{"compound": "GeZn2O4", "space_group": "I-42m, no. 121", "method": "DFT-PBE", "heat of formation [eV/atom]": -1.5}
{"compound": "β-indium(III) selenide", "space_group": "R-3m, no. 166", "system": "+3% biaxial strain in the (0001) plane", "method": "PBE+D4", "D(E) averaged from about 0.2 eV below to about 0.2 eV above EF [states/eV per atom]": 0.124}
{"compound": "Cu4BN2Cl", "space_group": "P4/mmm", "method": "DFT-PBEsol", "heat of formation [eV/atom]": 0.1}
{"compound": "InBAs2", "space_group": "P-4m2, no. 115", "system": "+3% biaxial strain in the (001) plane", "method": "PBEsol+D3(BJ)", "mean atomic volume [Å³ per atom]": 20}
{"compound": "K2TaNbO6", "space_group": "Pm, no. 6", "system": "-1.5% biaxial strain in the (001) plane", "method": "HSE06@PBE", "theoretical direct gap Eg,dir [eV]": 4.398}
{"compound": "CdS", "space_group": "P63mc", "system": "on the lattice of CdSe", "method": "DFT-PBEsol", "B0 [GPa]": 32, "expt.": "unstrained CdS (P63mc): bulk modulus 62 GPa"}
{"compound": "Ge2C3", "space_group": "R3m, no. 160", "system": "at 4 GPa", "method": "rVV10", "mean atomic volume [Å³ per atom]": 11}
{"compound": "Ag3Cu4Al3", "space_group": "P3m1, no. 156", "method": "DFT (r2SCAN)", "remark": "doubtful", "D(E) averaged from about 0.2 eV below to about 0.2 eV above EF [states/eV per atom]": 0.194}
{"compound": "Ag3Au2InSn2", "space_group": "Pm, no. 6", "system": "-0.8% uniaxial strain along [001]", "method": "DFT-PBEsol", "mean atomic volume [Å³ per atom]": 20}
{"compound": "Ga4Te2SeS", "space_group": "P3m1, no. 156", "method": "MACE-MPA-0+D3(BJ) (machine-learned potential)", "remark": "without LO-TO splitting", "highest optical phonon frequency at Γ [cm⁻¹]": 285}
{"compound": "CoCu4", "space_group": "P-1, no. 2", "method": "revPBE", "magnetization M [μ_B/atom]": 0.0}
{"compound": "YScGaN3", "space_group": "Imm2, no. 44", "method": "DFT-PBEsol", "heat of formation [eV/atom]": -1.3}
{"compound": "WMo3S8", "space_group": "P-6m2, no. 187", "system": "-2.4% biaxial strain in the (0001) plane, other dimensions held", "method": "GFN1-xTB (tight binding)", "remark": "doubtful: it relaxed to a cell whose proportions differ from the given one's by over 8%", "theoretical E_gap [eV]": 1.1}
{"compound": "TiPdGe2", "space_group": "Pmn21, no. 31", "method": "SCAN", "D(E) averaged from about 0.2 eV below to about 0.2 eV above EF [states/eV per atom]": 0.317}
{"compound": "YSc2N3", "space_group": "I4/mmm, no. 139", "method": "SCAN", "theoretical direct gap Eg,dir [eV]": 0.641}
{"compound": "Zn4S2SeTe", "space_group": "P3m1", "system": "+4.5% uniaxial strain along [0001]", "method": "PBE+D3", "theoretical E_gap [eV]": 0.2}